DFT results

According to EAM (force field), FeNi5 [P4/mmm] has a cell volume per atom of 11 Å³ per atom.

At the r2SCAN+SOC level, Ag3Cu3Sb2Sn2 [Pm, no. 6] shows a cell volume per atom of 20 Å³ per atom.

According to DFT (r2SCAN), InN5Sc2Y2 [Imm2, no. 44] has a cell volume per atom of 13 Å³ per atom.

At the DFT-PBEsol level, LaNiO3 [Imma] (-3% biaxial strain in the (001) plane) shows a cell volume per atom of 11 Å³ per atom. In experiments on unstrained LaNiO3 (R-3c), the volume is 11.25 Å³/atom (diffraction).

At the rev-vdW-DF2 level, GaSSeTl [P63mc, no. 186] shows a cell volume per atom of 26 Å³ per atom.

According to DFT (r2SCAN), FeBiO4 [I41/a] (at 1.5 GPa) has a cell volume per atom of 12 Å³ per atom.

According to PET-MAD-S 1.6 (machine-learned potential), AgAsCu2Te4 [I-42m, no. 121] has a cell volume per atom of 28 Å³ per atom.

According to hybrid DFT (HSE06), GaO2SbSe [P4mm, no. 99] ((001) biaxial strain, ε = +0.75%) has a cell volume per atom of 17 Å³ per atom.

According to PET-OMat-S (machine-learned potential), GaNbRh6 [P4/mmm, no. 123] has a cell volume per atom of 15 Å³ per atom.

According to HSEsol, BaGa6 [Cmcm, no. 63] has a cell volume per atom of 21 Å³ per atom.

At the DFT-PBEsol level, As2PbSn4 [P1, no. 1] shows a cell volume per atom of 30 Å³ per atom.

According to DFT-PBEsol, Ca2NiSi3 [P-62m, no. 189] has a cell volume per atom of 19 Å³ per atom.

At the DFT-PBEsol level, Nb3Pd [Pm-3n, no. 223] shows a cell volume per atom of 17 Å³ per atom.

At the DFT (r2SCAN) level, Ta3Pd2 [I4/mmm] (-3% biaxial strain in the (100) plane) shows a cell volume per atom of 16 Å³ per atom.

At the DFT-PBEsol level, Ba3Bi2O7 [I4/mmm, no. 139] ((001) biaxial strain, ε = +1%) shows a cell volume per atom of 18 Å³ per atom.

At the DFT-PBEsol level, CdO3Pb [R-3, no. 148] shows a cell volume per atom of 14 Å³ per atom.

At the DFT (r2SCAN) level, Bi2Pb2S7 [Imma, no. 74] shows a cell volume per atom of 27 Å³ per atom.

According to vdW-DF-cx, ordered Cs0.5K0.5Te0.5Se0.5 [P3m1, no. 156] has a cell volume per atom of 43 Å³ per atom.

According to PET-OMAD-S (machine-learned potential), Zr3In2S6 [C2/m] (-2.25% biaxial strain in the (010) plane) has a cell volume per atom of 22 Å³ per atom.

At the DFT (r2SCAN) level, CoFe3N4 [P-43m, no. 215] shows a cell volume per atom of 9 Å³ per atom.

According to DFT-PBEsol, Ca2InLaS4 [P2/m, no. 10] has a cell volume per atom of 25 Å³ per atom.

According to DFT (r2SCAN), AsBaFZn [P4/nmm, no. 129] has a cell volume per atom of 21 Å³ per atom.

According to SevenNet-0 (machine-learned potential), Cu3In2Sn [Amm2, no. 38] has a cell volume per atom of 19 Å³ per atom.

According to DFT-PBEsol, AsGa [P63/mmc, no. 194] has a cell volume per atom of 19 Å³ per atom. Experiment gives AsGa (F-43m) a volume of 22.59 Å³/atom (diffraction).